Simulation summary

monoclinic MoWSb3 (molybdenum tungsten antimonide) [Cm], at 2 GPa by PBEsol => density of states within about 0.2 eV of the Fermi level 0.457 states/eV per atom
CuF3 [C2/m], +3% shear strain between [010] and [001] by HSE06+D3(BJ) => calculated band gap 3.23 eV
trigonal NiTe2O6F2 [P-3] by PBEsol+DMFT => calculated band gap 1.64 eV
rhombohedral intermetallic HfPd4In3 [R-3m] by WC => formation energy -0.61 eV per atom
cubic intermetallic NbIrCu4 [F-43m] by r2SCAN => lattice constant a 6.717 Å, density 11.82 g/cm³, mean distance to the nearest neighbour 2.506 Å
cubic intermetallic LiTiIrSn [F-43m], on the lattice of LiHfIrSn by PBEsol => mean distance to the nearest neighbour 2.765 Å, mean distance from the Ti site to its 8 nearest neighbours 2.765 Å
trigonal ordered Sn0.5Ge0.125Si0.375 [P3m1] by MACE-MPA-0 (machine-learned potential) => elastic constant C44 26.17 GPa, Poisson's ratio (Hill average) 0.322, Vickers hardness (empirical estimate) 3.309 GPa, longitudinal speed of sound in a polycrystal 4.207 km/s, transverse speed of sound in a polycrystal 2.155 km/s, elastic Debye temperature 237.3 K
cubic TlHgF3 (thallium mercury fluoride) [Pm-3m] by PBEsol => bulk modulus 63 GPa
trigonal SnVMoS6 (tin vanadium molybdenum sulfide) [P3m1], at 2 GPa by rev-vdW-DF2 => volume 18.4 Å³ per atom
rhombohedral NiCo4Ge2 (nickel cobalt germanide) [R-3m], -1.5% biaxial strain in the (0001) plane by r2SCAN => magnetic moment 0.39 μB per atom
MnCoAs3 [Cmmm] by rev-vdW-DF2 => volume 16.6 Å³ per atom
FeAl [Pm-3m], +0.8% biaxial strain in the (111) plane by EAM (force field) => volume 13.6 Å³ per atom; vs lab value: unstrained FeAl (Pm-3m): volume 12.32 Å³/atom (diffraction)
hexagonal CsAs4N3O6 [P6/mmm] by DD-r²SCANH => onset of strong absorption (10 per μm) 6.109 eV, reflectance at 589 nm 8.378 %, refractive index at 589 nm 1.815, extinction coefficient at 589 nm 0.000, refractive index at 193 nm 2.296, extinction coefficient at 193 nm 0.667
CdHg4SeTe4 [Imm2] by r²SCAN-L => calculated band gap 0.00 eV
C6H6Br2N2O [P-1] by rVV10 (remark: without LO-TO splitting) => highest zone-center phonon 3450 cm⁻¹
orthorhombic carbon monoxide (CO) [Pnma], at 1 GPa by r²SCAN+D3(BJ) (remark: doubtful) => hole mass (harmonic mean over directions) 4.031 m_e
rhombohedral CdGaSbS [R3m] by r2SCAN => volume 27.2 Å³ per atom
monoclinic Nb2InO6 (niobium indium oxide) [C2/m], at 8 GPa by r2SCAN => density of states within about 0.2 eV of the Fermi level 0.516 states/eV per atom
hexagonal intermetallic Mg2ZnAl [P63/mmc] by HSEsol (remark: doubtful) => density of states within about 0.2 eV of the Fermi level 0.265 states/eV per atom
tetragonal intermetallic Nb2Pd3Ag [P4mm] by HSE06 => calculated band gap 0.00 eV
rhombohedral Pb2MgSnTe4 (lead magnesium tin telluride) [R3m] by PBEsol => volume 31.0 Å³ per atom
CuNiAl [P3m1] by EAM (force field) => bulk modulus 73 GPa
Ag3TaS3Te [R3m] by TASK => electron effective mass 1.51 electron masses
rhombohedral SnSi5C6 [R3], -3% uniaxial strain along [0001] by PET-OMAD-S (machine-learned potential) => energy relative to the unstrained cell 14.72 meV/atom, uniaxial stress, positive in tension -14.20 GPa